Calculated properties

1. Gd2C in R-3m, -2% uniaxial strain along [0001]: DFT-PBEsol magnetic moment 5.12 μB per atom; vs measured: unstrained Gd2C (anti-CdCl2-type layered rhombohedral, R-3m): saturation moment per atom = 5.2 μB (single crystal, 2 K, vibrating sample magnetometry)